First-principles data

When PtAl2 (Fm-3m) at ambient pressure is measured, the density is 7.963 g/cm³ (X-ray). When PtAl2 (fluorite, Fm-3m) at ambient pressure is measured, a = 5.91 Å (298 K). With DFT (PBEsol), we obtain for fluorite-type PtAl2 (under an applied pressure of 3 GPa) a unit-cell parameter a of 5.856 Å, a volumetric mass density of 8.236 g/cm^3, an average distance from each atom to its closest neighbor of 2.536 Å, a shortest Pt–neighbor distance in the first coordination shell of 2.536 Å, a first-shell Pt bond distance (max.) of 2.536 Å and a relative volume variation of -2.047 %.
Experiment gives Sc (hcp, P63/mmc) at ambient pressure a = 3.308, c = 5.265 Å (293 K) and a density of 2.992 g/cm³ (293 K, X-ray). With DFT (PBEsol), we obtain for hcp Sc (P63/mmc) (under an applied pressure of 1.5 GPa) a unit-cell parameter a of 3.252 Å, a lattice parameter c of 5.039 Å, a volumetric mass density of 3.236 g/cm^3, an average distance from each atom to its closest neighbor of 3.142 Å, a shortest Sc–neighbor distance in the first coordination shell of 3.142 Å and a first-shell Sc bond distance (max.) of 3.252 Å.
When Ca (ccp, Fm-3m) at ambient pressure is measured, a = 5.588 Å (298 K, average of several determinations). When Ca (fcc, Fm-3m) at ambient pressure is measured, the density is 1.56 g/cm³. Calculations on fcc Ca (Fm-3m) (at 6 GPa) with DFT (PBEsol) yield a unit-cell parameter a of 5.042 Å, a volumetric mass density of 2.077 g/cm^3, an average distance from each atom to its closest neighbor of 3.565 Å, a shortest Ca–neighbor distance in the first coordination shell of 3.565 Å, a first-shell Ca bond distance (max.) of 3.565 Å and a relative volume variation of -21.09 %.
In the lab, CsO (Immm) shows a = 4.322 Å (experimental cell quoted beside DFT, on the paper's own axes). In the lab, unstrained CsO (Immm) shows a density of 4.74 g/cm³ (powder, X-ray density). With r2SCAN meta-GGA, we obtain for CsO (Immm) (+2.4% biaxial strain in the (001) plane) a unit-cell parameter a of 4.435 Å, a length of lattice vector b of 6.615 Å, a lattice parameter c of 7.474 Å, a volumetric mass density of 4.511 g/cm^3, an average distance from each atom to its closest neighbor of 2.244 Å and a shortest O–neighbor distance in the first coordination shell of 1.513 Å.